Simulation summary

With B3LYP, we obtain for ScSiGeTaO8 in #119 a theoretical E_gap of 5.76 eV. With DFT-LDA, we obtain for ZrSnSi2O8 in I-4 (-3% biaxial strain in the (001) plane) a theoretical E_gap of 3.19 eV. Calculations on RbLiSnF6 (rubidium lithium tin fluoride) in #149 with r2SCANh yield a theoretical E_gap of 7.62 eV. Calculations on the Cd-Cu compound Cd5Cu in #65 with WC yield a theoretical E_gap of 0.00 eV. With HSE, we obtain for the Sr-Ga compound Sr3Ga in #123 a theoretical E_gap of 0.00 eV. Calculations on the Rh-Co-Ni-Pt compound RhCo3Ni2Pt6 in #139 with HSE yield a theoretical E_gap of 0.00 eV. With GGA-PBEsol, we obtain for La2O3 (lanthanum(III) oxide) in #62 ((100)-plane biaxial strain: -1%) a theoretical E_gap of 2.30 eV. In experiments on unstrained La2O3 (P-3m1), the band gap is 6.0 eV (indirect, approximate). Calculations on C30H12O4 in P-1 with HSE06+D3(BJ) yield a theoretical E_gap of 1.94 eV. As measured, C30H12O4 (P-1) has an optical gap of 2.2 eV (film, UV-vis absorption onset). Calculations on ScNb2O6 in P-1 with GGA-PBEsol yield a theoretical E_gap of 0.00 eV. Calculations on HgTa2O6 (mercury tantalum oxide) in #136 with vdW-DF2 yield a theoretical E_gap of 2.53 eV. With HSE, we obtain for Sr6SSe3Te2 in #12 (remark: doubtful: two programs disagree under PBEsol) a theoretical E_gap of 2.67 eV. With HISS, we obtain for the La-Rh-Pd-Bi compound La2Rh4PdBi3 in #115 a theoretical E_gap of 0.00 eV. Calculations on ordered Al0.8Ga0.2Sb in #82 with DD-r2SCANH yield a theoretical E_gap of 1.69 eV. In the lab, Al0.8Ga0.2Sb (alloy, F-43m) shows a band gap of 1.49 eV (300 K, cast ingot, p-type 8.6e17 to 2.8e18 cm-3, optical). Calculations on CsTe (cesium telluride) in #189 (0.5 GPa) with HSE yield a theoretical E_gap of 1.35 eV. Calculations on HfPtO4 (hafnium platinum oxide) in #109 with r2SCAN+D3(BJ) yield a theoretical E_gap of 1.46 eV. With mBEEF, we obtain for AuMnO2 (gold manganese oxide) in #166 a theoretical E_gap of 0.00 eV. With WC, we obtain for GaInAl2N4 (gallium indium aluminum nitride) in #12 a theoretical E_gap of 2.07 eV. Calculations on Ti3GaN2 in P63/mmc (at 5 GPa) with HISS yield a theoretical E_gap of 0.00 eV. Calculations on CsRbAg6Se4 (cesium rubidium silver selenide) in #8 with HSE yield a theoretical E_gap of 0.92 eV. Calculations on ordered RhIn0.25Al0.75 in #123 with r²SCAN yield a theoretical E_gap of 0.00 eV. With DD-RSH-CAM, we obtain for H8NC3Cl in P21/c (+2.4% uniaxial strain along [010]) a theoretical E_gap of 9.33 eV. With evGW0@r2SCAN, we obtain for C11H15AuCl2N2O2 in #1 a theoretical E_gap of 4.34 eV. With SCAN, we obtain for the W-Ir-Pt compound W4IrPt3 in #42 a theoretical E_gap of 0.00 eV. With DD-RSH-CAM, we obtain for C6H16O4P2 in #2 a theoretical E_gap of 6.51 eV. Calculations on ZnTl3AsSe4 in #1 ((001)-plane biaxial strain: -1%) with HSEsol yield a theoretical E_gap of 0.64 eV. Calculations on Co2PtNi4 in Imm2 with BEEF-vdW yield a theoretical E_gap of 0.00 eV. Calculations on Ca3WO6 in P21/c (+1% biaxial strain in the (100) plane) with HSE yield a theoretical E_gap of 4.71 eV. In the lab, unstrained Ca3WO6 (P21/c) shows a band gap of 3.6 eV (powder, diffuse reflectance). Calculations on Ge7Si5 in #6 with HSE12s yield a theoretical E_gap of 0.93 eV. Calculations on Pd3TaTeSe7 in #6 (uniaxial [001] strain of -2.4%) with rVV10 yield a theoretical E_gap of 0.00 eV. With GGA-PBEsol, we obtain for the Mn-W-Fe compound Mn6WFe in #38 (remark: doubtful) a theoretical E_gap of 0.00 eV. With OFR2, we obtain for VNi2Ge (vanadium nickel germanide) in #139 a theoretical E_gap of 0.00 eV. With mTASK, we obtain for the Sr-Zr-Ir-Al compound SrZrIrAl in #216 a theoretical E_gap of 1.04 eV.